Pd<sub>6</sub>Au<sub>5</sub>In (space group Immm, #71), neutral In on the Pd site (next to 6 Au, 2 In and 4 Pd), 36-atom supercell
functional: TASK
density of electronic states g(E) within roughly 0.4 eV on either side of the Fermi level: 0.283 states/eV per atom

LuLaO<sub>2</sub> (11-20) (space group R-3m, #166), film thickness 6.7 Å
functional: SG4
remark: doubtful: it includes the strain energy of another functional's geometry
surface energy: 1.5 J m⁻²

Zn<sub>8</sub>BS<sub>9</sub> (space group Cm, #8), close dopant pair
functional: PBEsol
remark: doubtful
defect–defect interaction energy (negative if attractive): -0.711 eV

Ge<sub>2</sub>Si<sub>3</sub>C<sub>3</sub> (space group Pm, #6), Al-for-C substitution (site 1 of 3), 1 out of 12
functional: HSE06
density of electronic states g(E) within roughly 0.4 eV on either side of the Fermi level: 0.080 states/eV per atom

TiSi<sub>2</sub> (space group P3<sub>2</sub>12, #153), Pd-for-Si substitution, 1 out of 18
functional: rev-vdW-DF2
density of electronic states g(E) within roughly 0.4 eV on either side of the Fermi level: 0.514 states/eV per atom

L21 ScPt<sub>2</sub>In
functional: LDA
density of electronic states g(E) within roughly 0.2 eV on either side of the Fermi level: 0.461 states/eV per atom
Fermi-surface average of v<sub>F</sub>: 7.380 10⁵ m/s

Ca6Si2SO (space group C2/m)
functional: MACE-MPA-0+D3(BJ) (machine-learned potential)
remark: doubtful: the cell and its end members may not have kept one structure
mixing energy relative to Ca<sub>3</sub>SiO and Ca<sub>3</sub>SiS in the Imma structure: 42.13 meV/atom

Ba<sub>2</sub>NiBiO<sub>6</sub> (space group Fm-3m, #225), Ge-for-Ni substitution, 1 out of 4
functional: r2SCAN
density of electronic states g(E) within roughly 0.4 eV on either side of the Fermi level: 0.169 states/eV per atom

Mg<sub>7</sub>Sc (space group Fm-3m, #225), neutral native Mg interstitial, Sc-rich environment, 64 atoms per supercell
functional: LAK
remark: doubtful: it includes the strain energy of another functional's geometry
E<sub>f</sub>: 1.5 eV

La<sub>2</sub>Rh<sub>2</sub>Zn (001) (space group C2/c, #15), film thickness 11.5 Å
functional: HISS
calculated electronic band gap: 0.0 eV

Hf<sub>8</sub>C<sub>3</sub>N<sub>3</sub>S<sub>2</sub> (space group P-3m1, #164), neutral missing N atom (site 2 of 2), 48 atoms per supercell, pure elements as reference
functional: mBEEF
remark: doubtful: it includes the strain energy of another functional's geometry
E<sub>f</sub>: 3.4 eV

LaRh<sub>6</sub>Se<sub>8</sub> (space group R-3, #148), neutral missing Se atom (3-fold site), 30 atoms per supercell, pure elements as reference
functional: MACE-MPA-0 (machine-learned potential)
E<sub>f</sub>: 1.7 eV

Ti3TaRu4 (space group P4/mmm), (110) surface, 10.9 Å film
functional: BEEF-vdW
remark: doubtful: it includes the strain energy of another functional's geometry
surface energy: 2.5 J m⁻²

Sc2Se (space group P63/mmc), Zr substituting for Sc, 1 in 16
functional: PBEsol
density of electronic states g(E) within roughly 0.4 eV on either side of the Fermi level: 1.242 states/eV per atom

Ga4AlN5 (space group Imm2), As substituting for N (next to 4 Ga), 1 in 25
functional: B1WC
calculated widest gap in the density of states around E<sub>F</sub>: 2.648 eV
calculated energy gap between occupied and unoccupied states: 2.648 eV
experiment: Al0.2Ga0.8N (alloy, P63mc): band gap 3.81 eV (film, photoluminescence peak)

HfZrCTe (11-20) (space group P-3m1, #164), film thickness 8.7 Å
functional: rev-vdW-DF2
density of electronic states g(E) within roughly 0.2 eV on either side of the Fermi level: 0.590 states/eV per atom

CaTaPd<sub>6</sub> (space group P4/mmm, #123), neutral interstitial H, 32-atom supercell
functional: r2SCAN
maximum host-atom displacement: 0.072 Å

ThZrTiO6 (space group Cm)
functional: HSE06
lattice parameter along the a axis: 10.26 Å
lattice parameter b: 3.889 Å
length of lattice vector c: 7.132 Å

HP2-SiS<sub>2</sub>
functional: AM05
calculated widest gap in the density of states around E<sub>F</sub>: 2.800 eV
calculated energy gap between occupied and unoccupied states: 2.800 eV

ordered Sn<sub>0.5</sub>Ge<sub>0.25</sub>Si<sub>0.25</sub> (10-10) (space group P-3m1, #164), 11.0 Å slab, dangling bonds saturated with H
functional: HSE12s
remark: doubtful: this k-mesh is coarse for a metal
work function: 4.1 eV

Ti<sub>3</sub>Cu (space group Pm-3m, #221), Ta-for-Ti substitution, 1 out of 24
functional: r2SCAN
lattice parameter along the a axis: 3.966 Å
average of the 12 shortest interatomic distances from the doping site: 2.811 Å
lattice volume change on a per-atom basis: 0.218 %

Cd<sub>2</sub>HgTe<sub>3</sub> (010) (space group Cmc2<sub>1</sub>, #36), film thickness 11.9 Å
functional: HSE12s
electron affinity χ: 4.0 eV

HfCu<sub>4</sub>Al (space group F-43m, #216), Ag-for-Cu substitution, 1 out of 16
functional: r2SCAN
substitution energy E<sub>sub</sub>: 0.9 eV

LaCoPO (100) (space group P4/nmm, #129), film thickness 3.9 Å
functional: LDA
largest local spin magnetic moment μ<sub>spin</sub>: 0.000 Bohr magnetons

Hf<sub>4</sub>RhCu (space group P4/mmm, #123), Au-for-Cu substitution, 1 out of 4
functional: r2SCAN
substitution energy E<sub>sub</sub>: -0.9 eV

W<sub>2</sub>Mo<sub>4</sub>C<sub>5</sub>Si (space group P3m1, #156)
functional: rev-vdW-DF2
density of electronic states g(E) within roughly 0.4 eV on either side of the Fermi level: 0.345 states/eV per atom

YVN2 (space group P63/mmc), (11-20) surface, 7.7 Å film
functional: PBEsol
largest local spin magnetic moment μ<sub>spin</sub>: 0.559 Bohr magnetons

ordered In<sub>0.2</sub>Al<sub>0.8</sub>Sb (space group I-4, #82)
functional: PET-OMat-S (machine-learned potential)
Voigt–Reuss–Hill shear modulus: 25.62 GPa
VRH Young's modulus: 64.77 GPa
c<sub>11</sub>: 74.42 GPa
c<sub>12</sub>: 28.41 GPa
c<sub>13</sub>: 34.20 GPa
c<sub>33</sub>: 68.91 GPa

In<sub>4</sub>Ga<sub>3</sub>Sb<sub>7</sub> (space group R3, #146), S-for-Sb substitution (site 2 of 3), 1 out of 14
functional: HSE06
calculated energy gap between occupied and unoccupied states: 0.000 eV

Mo3Co3Al2 (space group R32)
functional: r2SCAN
lattice parameter along the a axis: 6.957 Å
length of lattice vector c: 7.577 Å

Ti<sub>5</sub>Hf<sub>2</sub>C<sub>2</sub>N<sub>5</sub> (space group C2/m, #12), neutral Hf on the Ti site (site 1 of 3), 42-atom supercell
functional: HSE06
density of electronic states g(E) within roughly 0.4 eV on either side of the Fermi level: 0.260 states/eV per atom

In<sub>2</sub>GaPSb<sub>2</sub> (11-20) (space group P3m1, #156), film thickness 8.7 Å
functional: WC
ionization potential (IP): 4.7 eV